Relaxed structures from a DFT study of interstitial Cr in Dy2O3 (Ia-3)

They can include metastable forms and reference structures, such as a clean host or a free molecule. Learned potentials proposed many of the starting structures, and made any amorphous part.

A periodic cell (CrDy32O48, charge +2, atomic moments summing to 1.7 μB), relaxed in r2SCAN:
81
Lattice="0 0 -10.5989 0 10.5989 0 10.5989 0 0" pbc="T T T"
Dy 2.645 2.993 -10.594
Dy 0.022 5.285 -10.583
O 3.792 1.372 -9.56
O 6.75 3.913 -9.599
O 1.497 6.662 -9.531
O 8.919 9.176 -9.352
O 9.529 1.51 -9.225
O 1.043 3.793 -9.208
O 6.514 6.923 -9.175
O 4.213 9.081 -9.247
O 6.638 1.079 -9.092
O 3.918 4.281 -9.114
O 1.354 9.589 -9.128
O 9.152 6.51 -8.923
Dy 5.245 2.652 -8.298
Dy 0.128 7.963 -8.245
Dy 2.979 0.008 -7.961
Dy 7.631 5.099 -7.969
Dy 8.252 0.178 -7.918
Dy 2.305 5.269 -7.926
Cr 7.941 7.938 -7.943
Dy 0.039 2.625 -7.588
Dy 5.157 7.913 -7.642
O 6.73 9.367 -6.964
O 1.366 0.997 -6.773
O 9.244 4.198 -6.794
O 3.93 6.287 -6.759
O 4.241 1.484 -6.678
O 6.354 3.768 -6.662
O 9.37 8.954 -6.712
O 1.072 6.795 -6.64
O 6.966 6.7 -6.537
O 3.788 9.215 -6.356
O 9.132 1.365 -6.289
O 1.492 3.905 -6.327
Dy 2.639 2.285 -5.293
Dy 7.964 2.977 -5.256
Dy -0.001 5.285 -5.287
Dy 5.301 5.258 -5.287
Dy 2.662 7.587 -5.261
Dy -0.001 10.574 -5.267
Dy 5.262 10.592 -5.304
Dy 7.93 8.247 -5.154
O 6.771 1.357 -4.287
O 3.826 3.919 -4.274
O 9.094 6.638 -4.208
O 1.49 9.203 -4.243
O 1.016 1.459 -3.923
O 9.56 3.797 -3.904
O 4.285 6.763 -3.926
O 6.295 9.115 -3.938
O 3.925 1.01 -3.827
O 6.676 4.239 -3.794
O 1.38 6.321 -3.798
O 9.225 9.526 -3.78
Dy 5.292 2.636 -2.995
Dy 0.018 7.919 -2.976
Dy 7.59 0.019 -2.664
Dy 2.994 5.288 -2.646
Dy 8.292 5.258 -2.625
Dy 2.289 10.588 -2.642
Dy 10.589 2.641 -2.293
Dy 5.264 7.957 -2.312
O 9.205 1.038 -1.493
O 1.359 4.267 -1.462
O 6.658 6.35 -1.509
O 3.904 9.556 -1.49
O 6.322 1.48 -1.384
O 4.268 3.819 -1.365
O 0.999 9.113 -1.362
O 9.588 6.76 -1.35
O 6.787 9.238 -1.08
O 1.457 1.359 -1.015
O 9.112 3.921 -1.001
O 3.793 6.673 -1.045
Dy 7.952 7.63 -0.135
Dy 10.581 0.018 -0.001
Dy 7.918 2.3 -0.032
Dy 5.284 5.303 -0.021
Dy 2.622 8.289 -0.027
Dy 5.284 10.592 -0.001

A periodic cell (CrDy32O48, charge +2, atomic moments summing to 3.5 μB), relaxed in r2SCAN with forces of up to 0.15 eV/Å left:
81
Lattice="0 0 -10.5989 0 10.5989 0 10.5989 0 0" pbc="T T T"
Dy 2.639 2.991 -10.597
Dy 0.022 5.295 -10.591
Dy 5.298 10.595 -10.596
O 3.8 1.373 -9.564
O 6.746 3.891 -9.614
O 1.486 6.681 -9.526
O 6.325 6.787 -9.294
O 8.915 9.157 -9.321
O 9.551 1.507 -9.227
O 1.037 3.816 -9.214
O 4.209 9.099 -9.25
O 6.66 1.069 -9.085
O 3.912 4.265 -9.124
O 1.36 9.597 -9.128
O 9.113 6.551 -8.916
Dy 5.258 2.647 -8.307
Dy 0.16 7.998 -8.218
Dy 2.985 0.02 -7.96
Dy 7.606 5.111 -7.995
Dy 8.292 0.187 -7.902
Dy 2.313 5.277 -7.937
Cr 7.949 7.948 -7.949
Dy 5.138 7.898 -7.679
Dy 0.041 2.65 -7.59
O 6.785 9.345 -6.981
O 1.387 1.032 -6.773
O 9.238 4.228 -6.812
O 3.939 6.299 -6.769
O 4.262 1.481 -6.683
O 6.346 3.79 -6.67
O 6.982 6.739 -6.576
O 1.09 6.797 -6.647
O 9.573 9.109 -6.602
O 3.812 9.215 -6.37
O 9.152 1.406 -6.283
O 1.499 3.924 -6.333
Dy 0.027 0.014 -5.256
Dy 5.276 0.002 -5.306
Dy 2.66 2.306 -5.3
Dy 7.966 2.995 -5.273
Dy 0.001 5.301 -5.301
Dy 5.307 5.274 -5.286
Dy 2.661 7.606 -5.265
Dy 8.004 8.299 -5.147
O 6.792 1.359 -4.294
O 3.846 3.932 -4.291
O 9.102 6.662 -4.218
O 1.521 9.226 -4.222
O 6.332 9.113 -3.951
O 1.077 1.516 -3.898
O 9.564 3.811 -3.915
O 4.277 6.777 -3.939
O 3.951 1.01 -3.837
O 6.683 4.248 -3.801
O 1.377 6.335 -3.805
O 9.248 9.55 -3.747
Dy 5.301 2.64 -3.002
Dy 0.035 7.939 -2.966
Dy 7.597 0.026 -2.656
Dy 2.986 5.285 -2.662
Dy 2.312 0.012 -2.636
Dy 8.3 5.271 -2.642
Dy 10.597 2.657 -2.296
Dy 5.263 7.957 -2.332
O 6.649 6.346 -1.551
O 9.214 1.049 -1.498
O 1.348 4.287 -1.461
O 3.921 9.561 -1.493
O 6.334 1.487 -1.383
O 4.222 3.781 -1.4
O 1.021 9.119 -1.359
O 9.566 6.783 -1.348
O 3.777 6.67 -1.076
O 6.796 9.234 -1.08
O 1.452 1.365 -1.007
O 9.106 3.938 -1.004
Dy 7.894 7.597 -0.151
Dy 10.59 0.023 -0.012
Dy 7.932 2.302 -0.025
Dy 5.272 5.283 -0.042
Dy 2.637 8.29 -0.033

A periodic cell (CrDy32O48), relaxed in r2SCAN with forces of up to 0.18 eV/Å left:
81
Lattice="0 0 -10.5989 0 10.5989 0 10.5989 0 0" pbc="T T T"
Dy 5.316 5.32 -10.593
Dy 10.595 5.315 -10.576
Dy 5.306 10.59 -10.591
Dy 10.576 10.591 -10.582
O 3.802 1.384 -9.561
O 6.781 3.922 -9.583
O 1.514 6.661 -9.545
O 9.082 9.191 -9.446
O 4.211 9.107 -9.252
O 9.545 1.511 -9.237
O 1.045 3.8 -9.217
O 6.449 6.815 -9.191
O 6.645 1.083 -9.109
O 3.927 4.274 -9.112
O 9.191 6.449 -9.082
O 1.376 9.582 -9.116
Dy 5.284 2.666 -8.298
Dy 0.063 7.936 -8.249
Dy 2.986 0.015 -7.963
Dy 8.249 0.063 -7.958
Dy 7.647 5.234 -7.937
Dy 2.315 5.282 -7.934
Cr 7.949 7.947 -7.948
Dy 0.014 2.63 -7.598
Dy 5.235 7.96 -7.649
O 1.372 1.023 -6.786
O 9.253 4.214 -6.788
O 3.923 6.315 -6.782
O 6.706 9.445 -6.815
O 4.254 1.497 -6.68
O 6.351 3.785 -6.66
O 9.449 9.081 -6.705
O 1.087 6.787 -6.645
O 6.814 6.705 -6.449
O 3.785 9.235 -6.351
O 9.116 1.375 -6.314
O 1.496 3.913 -6.337
Dy 2.652 2.295 -5.298
Dy 7.963 2.986 -5.283
Dy 5.32 5.304 -5.315
Dy 10.59 5.306 -5.305
Dy 2.668 7.598 -5.282
Dy 5.304 10.583 -5.321
Dy 10.582 10.576 -5.305
Dy 7.962 8.248 -5.236
O 6.785 1.371 -4.276
O 3.816 3.928 -4.267
O 1.496 9.216 -4.255
O 9.109 6.645 -4.211
O 1.032 1.48 -3.928
O 9.562 3.801 -3.912
O 4.275 6.786 -3.926
O 6.317 9.115 -3.923
O 3.928 1.029 -3.816
O 6.679 4.256 -3.801
O 1.385 6.337 -3.802
O 9.236 9.545 -3.785
Dy 5.299 2.651 -3.005
Dy 0.014 7.934 -2.985
Dy 7.599 0.017 -2.667
Dy 2.295 10.598 -2.651
Dy 3.003 5.299 -2.647
Dy 8.299 5.28 -2.631
Dy -0.001 2.646 -2.296
Dy 5.283 7.963 -2.313
O 9.218 1.042 -1.497
O 1.37 4.267 -1.482
O 6.662 6.352 -1.513
O 3.912 9.559 -1.496
O 6.334 1.495 -1.386
O 4.268 3.818 -1.37
O 9.58 6.781 -1.374
O 1.024 9.11 -1.372
O 6.788 9.251 -1.087
O 1.481 1.369 -1.03
O 9.114 3.926 -1.022
O 3.802 6.68 -1.043
Dy 7.936 7.649 -0.061
Dy 7.932 2.311 -0.016
Dy 2.648 3.003 0
Dy 2.631 8.296 -0.016

A periodic cell (CrDy32O48, atomic moments summing to 3.6 μB), relaxed in r2SCAN with forces of up to 0.27 eV/Å left:
81
Lattice="0 0 -10.5989 0 10.5989 0 10.5989 0 0" pbc="T T T"
Dy 5.351 5.325 -10.597
Dy 7.946 7.587 -10.593
Dy 2.685 8.249 -10.578
Dy 5.345 10.569 -10.587
Cr 0.437 2.2 -10.1
O 3.929 1.393 -9.607
O 6.814 3.93 -9.549
O 1.513 6.63 -9.55
O 9.053 9.175 -9.482
O 9.46 1.531 -9.157
O 1.041 3.85 -9.193
O 6.353 6.804 -9.218
O 4.247 9.12 -9.224
O 6.699 1.03 -9.094
O 3.975 4.271 -9.095
O 9.236 6.312 -9.118
O 1.349 9.424 -9.107
Dy 5.344 2.632 -8.277
Dy 10.595 7.891 -8.248
Dy 2.89 0.089 -8.047
Dy 2.324 5.285 -7.934
Dy 7.63 5.291 -7.938
Dy 8.296 10.594 -7.908
Dy 5.285 7.971 -7.609
Dy 0.059 2.59 -7.441
O 9.242 4.255 -6.773
O 3.936 6.35 -6.801
O 6.67 9.554 -6.789
O 4.243 1.504 -6.689
O 6.363 3.803 -6.668
O 1.067 6.771 -6.66
O 1.394 0.981 -6.642
O 9.563 9.081 -6.637
O 3.771 9.253 -6.385
O 9.129 1.353 -6.281
O 1.523 3.905 -6.304
O 6.799 6.673 -6.348
Dy 2.676 2.277 -5.257
Dy 7.953 2.995 -5.294
Dy 0.017 5.294 -5.287
Dy 5.306 5.301 -5.315
Dy 2.67 7.626 -5.311
Dy 7.944 8.28 -5.293
Dy 5.271 10.588 -5.328
Dy 0.009 10.556 -5.234
O 6.79 1.369 -4.28
O 3.83 3.921 -4.254
O 9.124 6.668 -4.271
O 1.523 9.215 -4.218
O 1.056 1.476 -3.875
O 9.558 3.806 -3.934
O 4.27 6.803 -3.942
O 6.333 9.103 -3.941
O 3.938 1.027 -3.788
O 6.684 4.261 -3.82
O 1.399 6.333 -3.813
O 9.224 9.513 -3.767
Dy 5.33 2.641 -3.016
Dy 0.024 7.915 -3.007
Dy 3.022 5.303 -2.665
Dy 8.281 5.314 -2.673
Dy 7.599 10.592 -2.668
Dy 2.325 10.592 -2.613
Dy 10.584 2.657 -2.326
Dy 5.306 7.955 -2.318
O 9.221 1.004 -1.501
O 1.415 4.258 -1.511
O 6.683 6.356 -1.505
O 3.951 9.544 -1.482
O 6.339 1.479 -1.389
O 4.354 3.838 -1.4
O 9.562 6.816 -1.376
O 1.099 9.035 -1.386
O 9.049 3.959 -1.092
O 6.831 9.211 -1.061
O 1.49 1.376 -1.003
O 3.831 6.658 -1.046
Dy 7.919 2.318 -0.03
Dy 2.851 3.038 -0.003
Dy 0.011 5.321 -0.038
Dy 10.529 10.345 -0.05

A periodic cell (CrDy32O48, charge +6), relaxed in r2SCAN with forces of up to 0.18 eV/Å left:
81
Lattice="0 0 -10.5989 0 10.5989 0 10.5989 0 0" pbc="T T T"
O 3.816 1.381 -9.567
O 6.783 3.971 -9.629
O 1.48 6.661 -9.524
O 4.171 9.082 -9.281
O 9.525 1.469 -9.243
O 1.066 3.776 -9.229
O 8.688 9.089 -9.227
O 6.637 1.127 -9.089
O 3.937 4.299 -9.145
O 6.686 7.249 -9.094
O 1.332 9.621 -9.133
O 9.096 6.673 -8.687
Dy 5.236 2.681 -8.302
Dy 0.307 7.959 -8.219
Dy 2.983 0.055 -7.977
Dy 7.709 4.985 -7.968
Cr 7.958 7.94 -7.954
Dy 8.222 0.294 -7.946
Dy 2.332 5.24 -7.938
Dy 4.997 7.941 -7.701
Dy 0.081 2.604 -7.614
O 6.816 9.21 -7.234
O 1.38 0.993 -6.766
O 9.286 4.157 -6.823
O 3.988 6.272 -6.779
O 9.23 8.667 -6.815
O 4.252 1.516 -6.681
O 6.39 3.828 -6.673
O 7.268 6.801 -6.691
O 1.142 6.813 -6.635
O 3.835 9.235 -6.388
O 9.134 1.319 -6.28
O 1.5 3.911 -6.346
Dy 2.645 2.315 -5.301
Dy 7.977 2.975 -5.25
Dy 0.029 5.276 -5.285
Dy 0.074 0.054 -5.208
Dy 5.206 0.062 -5.244
Dy 5.247 5.189 -5.237
Dy 2.695 7.604 -5.237
Dy 7.955 8.208 -5.003
O 6.769 1.369 -4.309
O 3.825 3.915 -4.268
O 9.094 6.624 -4.17
O 1.527 9.219 -4.248
O 6.285 9.117 -3.986
O 1.043 1.476 -3.927
O 9.568 3.805 -3.92
O 4.31 6.755 -3.936
O 3.931 1.034 -3.822
O 6.685 4.241 -3.786
O 1.396 6.334 -3.817
O 9.245 9.515 -3.832
Dy 5.307 2.635 -2.983
Dy 0.067 7.924 -2.982
Dy 7.612 0.066 -2.693
Dy 2.989 5.293 -2.665
Dy 2.33 0 -2.643
Dy 8.301 5.227 -2.617
Dy 0.013 2.657 -2.325
Dy 5.252 7.963 -2.331
O 9.23 1.051 -1.526
O 1.388 4.258 -1.49
O 6.675 6.38 -1.472
O 3.924 9.553 -1.497
O 6.348 1.486 -1.391
O 4.271 3.812 -1.386
O 1.005 9.136 -1.379
O 9.634 6.771 -1.329
O 3.793 6.673 -1.061
O 6.822 9.267 -1.142
O 1.488 1.373 -1.042
O 9.148 3.926 -1.002
Dy 7.974 7.692 -0.306
Dy 0.065 0.095 -0.07
Dy 7.937 2.319 -0.065
Dy 0.114 5.23 -0.067
Dy 5.243 5.231 -0.111
Dy 2.618 8.289 -0.078
Dy 5.287 0.019 -0.029
Dy 2.67 2.975 -0.011

A periodic cell (CrDy32O48, charge +1, atomic moments summing to 0.8 μB), relaxed in r2SCAN:
81
Lattice="0 0 -10.5989 0 10.5989 0 10.5989 0 0" pbc="T T T"
Dy 10.569 0 -10.589
Dy 2.642 2.995 -10.596
Dy 0.004 5.293 -10.572
O 3.793 1.377 -9.559
O 6.759 3.915 -9.589
O 1.51 6.657 -9.538
O 9 9.184 -9.408
O 9.535 1.506 -9.225
O 1.041 3.792 -9.209
O 6.476 6.877 -9.189
O 4.218 9.092 -9.244
O 6.64 1.062 -9.099
O 3.921 4.272 -9.109
O 1.364 9.583 -9.125
O 9.185 6.474 -9.005
Dy 5.266 2.652 -8.295
Dy 0.102 7.956 -8.256
Dy 2.98 0.009 -7.959
Dy 7.63 5.178 -7.963
Dy 8.254 0.099 -7.925
Dy 2.304 5.268 -7.928
Cr 7.941 7.939 -7.944
Dy 0.018 2.626 -7.592
Dy 5.182 7.92 -7.631
O 6.697 9.404 -6.883
O 1.363 1.006 -6.778
O 9.242 4.216 -6.788
O 3.92 6.293 -6.762
O 4.243 1.485 -6.678
O 6.348 3.772 -6.661
O 9.407 8.999 -6.698
O 1.066 6.784 -6.643
O 6.883 6.693 -6.48
O 9.123 1.363 -6.299
O 1.491 3.901 -6.327
O 3.775 9.22 -6.35
Dy 2.642 2.283 -5.291
Dy 7.958 2.977 -5.272
Dy 0 5.281 -5.286
Dy 5.314 5.278 -5.298
Dy 2.656 7.586 -5.269
Dy 5.28 10.583 -5.315
Dy 10.586 10.566 -5.283
Dy 7.924 8.249 -5.184
O 6.774 1.36 -4.278
O 3.819 3.92 -4.27
O 9.097 6.637 -4.22
O 1.487 9.203 -4.247
O 1.016 1.462 -3.925
O 9.558 3.79 -3.906
O 4.275 6.772 -3.923
O 6.297 9.119 -3.922
O 3.923 1.013 -3.82
O 6.676 4.241 -3.797
O 1.381 6.322 -3.796
O 9.223 9.531 -3.777
Dy 5.289 2.64 -3
Dy 0.013 7.921 -2.982
Dy 7.589 0.014 -2.659
Dy 2.999 5.286 -2.643
Dy 8.293 5.263 -2.63
Dy 2.284 10.59 -2.646
Dy 10.592 2.637 -2.287
Dy 5.27 7.954 -2.307
O 9.205 1.036 -1.49
O 1.361 4.263 -1.468
O 6.659 6.345 -1.512
O 3.903 9.554 -1.493
O 6.324 1.487 -1.382
O 4.267 3.816 -1.363
O 9.585 6.756 -1.367
O 1.008 9.104 -1.365
O 6.785 9.239 -1.069
O 1.465 1.358 -1.018
O 9.108 3.917 -1.01
O 3.796 6.673 -1.043
Dy 7.958 7.627 -0.105
Dy 7.925 2.3 -0.015
Dy 5.296 5.311 -0.005
Dy 2.629 8.29 -0.02
Dy 5.283 10.595 -0.002

A periodic cell (CrDy32O48, charge +1, atomic moments summing to 2.6 μB), relaxed in r2SCAN with forces of up to 0.15 eV/Å left:
81
Lattice="0 0 -10.5989 0 10.5989 0 10.5989 0 0" pbc="T T T"
Dy 2.623 2.983 -10.591
Dy 10.589 5.3 -10.565
Dy 5.292 10.589 -10.589
Dy 10.558 10.582 -10.587
O 3.792 1.366 -9.56
O 6.742 3.88 -9.605
O 1.495 6.662 -9.526
O 8.968 9.157 -9.362
O 6.302 6.753 -9.288
O 9.55 1.5 -9.223
O 1.025 3.809 -9.207
O 4.207 9.1 -9.244
O 6.654 1.048 -9.086
O 3.907 4.247 -9.117
O 1.355 9.579 -9.118
O 9.132 6.508 -8.982
Dy 5.266 2.637 -8.299
Dy 0.118 7.97 -8.222
Dy 2.972 0.01 -7.956
Dy 7.596 5.164 -7.992
Dy 8.287 0.113 -7.896
Dy 2.311 5.267 -7.931
Cr 7.941 7.938 -7.943
Dy 5.165 7.906 -7.665
Dy 0.018 2.64 -7.587
O 6.75 9.368 -6.905
O 1.376 1.03 -6.77
O 9.229 4.229 -6.801
O 3.928 6.297 -6.768
O 4.258 1.468 -6.68
O 6.333 3.777 -6.665
O 1.077 6.776 -6.643
O 9.581 9.124 -6.6
O 6.915 6.719 -6.525
O 3.788 9.214 -6.361
O 9.141 1.397 -6.282
O 1.492 3.911 -6.327
Dy 0.015 0.009 -5.256
Dy 2.661 2.294 -5.297
Dy 7.954 2.986 -5.281
Dy 5.325 5.294 -5.3
Dy 10.591 5.287 -5.298
Dy 2.654 7.598 -5.27
Dy 5.293 10.576 -5.322
Dy 7.988 8.288 -5.164
O 6.789 1.353 -4.283
O 3.838 3.926 -4.289
O 9.097 6.651 -4.219
O 1.511 9.218 -4.219
O 1.075 1.515 -3.889
O 9.556 3.795 -3.91
O 4.264 6.775 -3.933
O 6.327 9.103 -3.931
O 3.946 1.002 -3.831
O 6.679 4.246 -3.801
O 1.37 6.328 -3.801
O 9.239 9.544 -3.745
Dy 5.295 2.634 -3.009
Dy 0.024 7.931 -2.965
Dy 7.588 0.015 -2.65
Dy 2.98 5.274 -2.659
Dy 2.303 0.003 -2.629
Dy 8.295 5.262 -2.638
Dy 10.588 2.643 -2.28
Dy 5.259 7.945 -2.323
O 9.204 1.032 -1.488
O 1.338 4.275 -1.457
O 6.644 6.333 -1.543
O 3.914 9.549 -1.487
O 6.326 1.482 -1.378
O 4.209 3.763 -1.399
O 9.556 6.773 -1.357
O 1.02 9.101 -1.355
O 3.772 6.658 -1.07
O 6.786 9.225 -1.069
O 1.446 1.351 -1
O 9.093 3.925 -1.005
Dy 7.894 7.588 -0.124
Dy 7.929 2.291 -0.007
Dy 5.269 5.269 -0.032
Dy 2.63 8.279 -0.018

A periodic cell (CrDy32O48, charge +1, atomic moments summing to 4.3 μB), relaxed in r2SCAN with forces of up to 0.11 eV/Å left:
81
Lattice="0 0 -10.5989 0 10.5989 0 10.5989 0 0" pbc="T T T"
Dy 0 5.282 -10.584
Dy 5.295 10.584 -10.589
Dy 10.579 10.592 -10.598
O 3.797 1.363 -9.556
O 6.763 3.898 -9.578
O 1.514 6.659 -9.544
O 9.061 9.206 -9.486
O 9.544 1.51 -9.223
O 1.046 3.791 -9.217
O 6.378 6.804 -9.224
O 4.223 9.092 -9.227
O 6.658 1.055 -9.094
O 3.921 4.254 -9.105
O 9.214 6.38 -9.075
O 1.377 9.568 -9.119
Dy 5.264 2.633 -8.293
Dy 0.129 7.949 -8.282
Dy 2.976 0.011 -7.951
Dy 7.601 5.148 -7.959
Dy 8.282 0.129 -7.929
Dy 2.307 5.266 -7.937
Cr 7.941 7.936 -7.942
Dy 0.02 2.644 -7.594
Dy 5.154 7.927 -7.606
O 1.362 1.024 -6.782
O 9.225 4.222 -6.793
O 3.906 6.308 -6.768
O 6.669 9.497 -6.812
O 4.238 1.486 -6.67
O 6.338 3.767 -6.664
O 1.06 6.784 -6.661
O 9.505 9.073 -6.663
O 6.822 6.671 -6.401
O 9.12 1.38 -6.309
O 1.487 3.914 -6.331
O 3.769 9.218 -6.343
Dy 2.64 2.296 -5.285
Dy 7.947 2.976 -5.272
Dy 5.304 5.284 -5.289
Dy 10.587 5.292 -5.298
Dy 2.636 7.591 -5.269
Dy 5.284 10.594 -5.303
Dy 10.597 10.579 -5.285
Dy 7.934 8.283 -5.155
O 6.782 1.359 -4.259
O 3.808 3.919 -4.261
O 9.093 6.655 -4.229
O 1.491 9.213 -4.238
O 1.035 1.478 -3.918
O 9.554 3.794 -3.919
O 4.257 6.779 -3.926
O 6.31 9.115 -3.906
O 3.919 1.029 -3.805
O 6.668 4.237 -3.798
O 1.367 6.327 -3.802
O 9.222 9.542 -3.769
Dy 5.283 2.639 -2.988
Dy 0.014 7.932 -2.979
Dy 8.291 5.262 -2.65
Dy 2.298 -0.001 -2.641
Dy 7.592 0.015 -2.638
Dy 2.985 5.278 -2.647
Dy 0.001 2.638 -2.3
Dy 5.269 7.944 -2.309
O 9.215 1.04 -1.491
O 1.364 4.248 -1.483
O 6.661 6.335 -1.52
O 3.917 9.55 -1.487
O 6.329 1.483 -1.369
O 4.249 3.799 -1.37
O 9.572 6.761 -1.383
O 1.026 9.097 -1.363
O 3.793 6.663 -1.05
O 6.789 9.221 -1.059
O 1.476 1.358 -1.028
O 9.101 3.918 -1.03
Dy 7.949 7.594 -0.133
Dy 7.936 2.301 -0.016
Dy 2.643 2.981 -0.004
Dy 5.286 5.297 -0.003
Dy 2.647 8.286 -0.019

A periodic cell (CrDy32O48, charge +3, atomic moments summing to 2.6 μB), relaxed in r2SCAN with forces of up to 0.14 eV/Å left:
81
Lattice="0 0 -10.5989 0 10.5989 0 10.5989 0 0" pbc="T T T"
O 3.816 1.381 -9.575
O 6.772 3.938 -9.618
O 1.516 6.662 -9.538
O 4.21 9.089 -9.264
O 8.875 9.152 -9.331
O 9.541 1.502 -9.237
O 1.064 3.788 -9.222
O 6.588 7.036 -9.159
O 6.652 1.094 -9.102
O 3.94 4.292 -9.135
O 1.364 9.606 -9.143
O 9.164 6.571 -8.866
Dy 5.263 2.666 -8.308
Dy 0.215 7.964 -8.249
Dy 2.994 0.032 -7.978
Dy 7.664 5.086 -7.978
Cr 7.957 7.944 -7.955
Dy 8.253 0.202 -7.934
Dy 2.325 5.255 -7.934
Dy 5.103 7.923 -7.662
Dy 0.056 2.621 -7.604
O 6.752 9.318 -7.044
O 1.379 0.995 -6.777
O 9.266 4.192 -6.811
O 3.956 6.28 -6.769
O 9.33 8.853 -6.753
O 4.255 1.499 -6.69
O 6.376 3.786 -6.674
O 7.045 6.736 -6.583
O 1.109 6.797 -6.649
O 3.802 9.224 -6.374
O 9.145 1.349 -6.293
O 1.503 3.906 -6.338
Dy 0.031 0 -5.253
Dy 5.257 0.014 -5.302
Dy 2.654 2.296 -5.305
Dy 7.98 2.978 -5.268
Dy 5.306 5.242 -5.285
Dy 0.017 5.285 -5.299
Dy 2.681 7.591 -5.26
Dy 7.939 8.236 -5.102
O 6.778 1.363 -4.306
O 3.842 3.923 -4.285
O 1.512 9.209 -4.252
O 9.105 6.636 -4.204
O 6.297 9.129 -3.952
O 1.031 1.46 -3.935
O 9.577 3.799 -3.918
O 4.307 6.764 -3.938
O 3.938 1.016 -3.839
O 6.694 4.24 -3.801
O 1.397 6.325 -3.812
O 9.239 9.525 -3.8
Dy 5.307 2.639 -3.005
Dy 0.047 7.921 -2.99
Dy 7.606 0.042 -2.68
Dy 3.007 5.292 -2.662
Dy 2.311 10.594 -2.651
Dy 8.311 5.247 -2.634
Dy 0.01 2.648 -2.308
Dy 5.271 7.964 -2.323
O 9.223 1.047 -1.511
O 1.379 4.271 -1.474
O 6.678 6.361 -1.512
O 3.921 9.561 -1.5
O 6.34 1.489 -1.395
O 4.287 3.826 -1.377
O 9.62 6.756 -1.36
O 1.011 9.121 -1.375
O 3.806 6.676 -1.06
O 6.812 9.25 -1.11
O 1.476 1.364 -1.028
O 9.139 3.925 -1.007
Dy 7.978 7.651 -0.211
Dy 5.287 5.286 -0.06
Dy 2.638 8.294 -0.053
Dy 0.011 0.044 -0.027
Dy 5.302 0.002 -0.015
Dy 7.937 2.31 -0.045
Dy 2.664 2.99 -0.009
Dy 0.061 5.272 -0.011

A periodic cell (CrDy32O48, charge +5, atomic moments summing to 0.9 μB), relaxed in r2SCAN with forces of up to 0.16 eV/Å left:
81
Lattice="0 0 -10.5989 0 10.5989 0 10.5989 0 0" pbc="T T T"
Dy 5.38 10.581 -10.592
Dy 10.293 5.243 -10.485
O 1.683 6.567 -9.7
O 3.897 1.406 -9.474
O 6.81 3.894 -9.538
O 9.116 9.267 -9.539
O 3.757 4.787 -9.424
O 9.614 1.539 -9.257
O 1.281 3.902 -9.319
O 6.369 6.763 -9.299
O 4.285 9.141 -9.227
O 6.724 1.04 -9.078
O 1.388 9.555 -9.12
O 9.245 6.424 -9.036
Dy 5.443 2.534 -8.219
Dy 10.571 8.043 -8.233
Dy 8.316 0.011 -7.913
Dy 7.625 5.319 -7.906
Dy 3.027 10.575 -7.888
Dy 2.299 5.286 -7.663
Dy 0.016 2.617 -7.596
Dy 5.335 7.947 -7.631
O 1.398 1.033 -6.805
O 9.253 4.249 -6.84
O 3.97 6.307 -6.758
O 6.696 9.552 -6.808
O 4.294 1.477 -6.675
O 6.372 3.815 -6.674
O 1.083 6.807 -6.726
O 9.576 9.108 -6.673
O 9.152 1.396 -6.354
O 6.825 6.681 -6.361
O 1.481 3.894 -6.275
O 3.843 9.201 -6.347
Dy 2.67 2.252 -5.305
Dy 7.969 2.98 -5.306
Dy 5.4 5.308 -5.298
Dy 10.539 5.31 -5.311
Dy 2.669 7.656 -5.302
Dy 7.969 8.298 -5.304
Dy 0.013 10.591 -5.296
Dy 5.327 10.59 -5.312
O 6.788 1.395 -4.256
O 3.86 3.894 -4.335
O 1.497 9.204 -4.26
O 9.115 6.683 -4.248
O 1.045 1.48 -3.933
O 9.566 3.816 -3.937
O 4.259 6.804 -3.883
O 6.362 9.106 -3.935
O 3.942 1.031 -3.805
O 6.684 4.245 -3.768
O 1.37 6.306 -3.849
O 9.242 9.553 -3.8
Dy 5.321 2.613 -3.011
Dy 0.006 7.947 -2.979
Dy 3.039 5.285 -2.944
Dy 7.62 0.012 -2.695
Dy 8.31 5.319 -2.708
Dy 2.312 10.578 -2.719
Dy 10.496 2.539 -2.388
Dy 5.365 8.041 -2.375
O 6.69 6.419 -1.573
O 9.214 1.043 -1.529
O 3.95 9.554 -1.488
O 1.054 9.143 -1.381
O 6.322 1.538 -1.349
O 4.054 3.891 -1.293
O 9.562 6.765 -1.31
O 1.573 4.784 -1.187
O 1.442 1.409 -1.132
O 9.114 3.895 -1.075
O 6.821 9.266 -1.071
O 3.645 6.563 -0.914
Dy 5.633 5.248 -0.121
Dy 7.967 2.268 -0.003
Dy 2.671 2.673 -0.003
Cr 2.662 5.42 -0.004
Dy 7.965 7.704 -0.002
Dy 2.669 8.518 -0.005
Dy 10.558 10.584 -0.015
